V2FeSi2 (P4/mbm) by r2SCAN meta-GGA => heat of formation -0.39 eV per atom
Rh2Ni (P-3m1) by DFT (PBEsol) => electronic DOS in a window of about ±0.2 eV centered on the Fermi energy 1.649 states/eV per atom, ⟨v_F⟩ 3.387 10⁵ m/s, degree of spin polarisation around E_F -13.58 %, largest atomic spin magnetic moment 0.393 μB
InF (Fm-3m) by SCAN => volume per atom 20.4 A^3/atom
CoVGe (P4/nmm) by RPA@r²SCAN => energy per atom referenced to the F-43m atomic arrangement 386.3 meV/atom
CO2 (C2/c), at 1.5 GPa by HSE06+D3(BJ) => calculated bandgap 8.32 eV
Mo4ZrHfO16 (C2) by AM05 (remark: doubtful) => direction-averaged hole mass m_h (harmonic mean) 2.143 mₑ
HgZn5Se3Te3 (P3m1), at 1 GPa by MACE-MPA-0 (machine-learned potential) => volume per atom 27.3 A^3/atom
InSc2Te (R-3m) by MN15-L => calculated bandgap 0.00 eV
HgZnMg2Se4 (Cm) by HSE06 hybrid DFT => a 13.97 Å, cell length b 4.206 Å, lattice parameter c 7.256 Å, crystallographic density D_x 4.990 g/cm3, mean nearest-neighbour (NN) spacing 2.534 Å, β angle of the conventional unit cell 100.1 °
Ag4TiMg (Cmmm), +1.5% [100] uniaxial strain, lateral dimensions fixed by SCAN+rVV10 => electronic DOS in a window of about ±0.2 eV centered on the Fermi energy 0.438 states/eV per atom
Zn2HgCdS4 (Aem2) by PBEsol+D3(BJ) (remark: doubtful: it includes the strain energy of another functional's geometry) => energy per atom referenced to the I-4 atomic arrangement 4.311 meV/atom
LaCuPb (P63mc), -1.5% biaxial strain in the (10-10) plane by r2SCAN meta-GGA => calculated bandgap 0.00 eV
MoVP2 (P-6m2) by MS2 => electronic DOS in a window of about ±0.4 eV centered on the Fermi energy 0.522 states/eV per atom
InAl2Fe9 (P-3m1) by DFT (PBEsol) => a 5.174 Å, lattice parameter c 6.320 Å, crystallographic density D_x 7.608 g/cm3, mean nearest-neighbour (NN) spacing 2.545 Å
Pd2HfZrSi4 (Pm) by DFT (PBEsol) => volume per atom 15.9 A^3/atom
Sn5GaMn6Zr (P-6m2) by r2SCAN meta-GGA => bulk modulus 76 GPa
Zr2LaSi (Cmcm) by MACE-MPA-0 (machine-learned potential) => volume per atom 24.1 A^3/atom
ZnSn4SeTe4 (R3m), in the Pb4ZnSeTe4 lattice by DFT (PBEsol) => mean nearest-neighbour (NN) spacing 2.944 Å, ⟨d⟩ from the Sn site to its 6 NNs 3.175 Å
Sc6Mg2O (Fm-3m), (001)-plane biaxial strain: -1.2% by r2SCAN meta-GGA => volume per atom 20.6 A^3/atom
C3H3IO2 (Cmce), at 2 GPa by r²SCAN+D3(BJ) => a 5.822 Å, cell length b 5.387 Å, lattice parameter c 27.02 Å, crystallographic density D_x 3.103 g/cm3, mean nearest-neighbour (NN) spacing 1.211 Å, shortest H nearest-neighbour distance 1.014 Å; vs experiment: C3H3IO2 (Cmce): a = 6.484, b = 5.637, c = 27.519 Å (213 K, diffraction, on the paper's own axes)
Nb6GeSb (Pm-3) by r2SCAN meta-GGA => heat of formation -0.34 eV per atom
HgTi (P4/nmm) by r2SCAN meta-GGA => electronic DOS in a window of about ±0.2 eV centered on the Fermi energy 0.707 states/eV per atom, ⟨v_F⟩ 3.885 10⁵ m/s, degree of spin polarisation around E_F 51.18 %, largest atomic spin magnetic moment 0.436 μB
Hf4CO2N (P4/mmm), in the Ti4CO2N lattice by DFT (PBEsol) => electronic DOS in a window of about ±0.4 eV centered on the Fermi energy 0.270 states/eV per atom
W3Co3Al2 (R32) by DFT (PBEsol) => volume per atom 13.3 A^3/atom
MgCo4In3 (P4/mmm) by DFT (PBEsol) => heat of formation 0.07 eV per atom
In3PtZr4 (P4/mmm) by SevenNet-0 (machine-learned potential) => heat of formation -0.49 eV per atom
chalcopyrite CdSiP2, -0.8% [110] uniaxial strain by r2SCAN meta-GGA => calculated direct gap E_g,dir 1.639 eV; vs experiment: unstrained CdSiP2 (I-42d): smallest direct gap 2.71 eV (300 K, reflectance spectra)
RhIrCr2Hf4 (P4/mmm) by SevenNet-l3i5 (machine-learned potential) => frequency of the lowest Γ-point optical mode (negative values denote imaginary frequencies) 33.98 cm^-1
Pd3CuSr2P4 (P-4m2), (001)-plane biaxial strain: -1.5% by DFT (PBEsol) => volume per atom 17.2 A^3/atom
MgLuPd4In2 (R-3m), -0.75% uniaxial strain along [0001] by r2SCAN meta-GGA => electronic DOS in a window of about ±0.2 eV centered on the Fermi energy 0.347 states/eV per atom, E_strained − E_unstrained 0.441 meV/atom, σ (uniaxial, tension positive) -1.242 GPa
Be2AsN3 (Cmc21) by PET-OMat-S (machine-learned potential) => heat of formation -0.59 eV per atom
Bi2PbO6 (P-31m) by r²SCAN+rVV10 => direction-averaged hole mass m_h (harmonic mean) 0.611 mₑ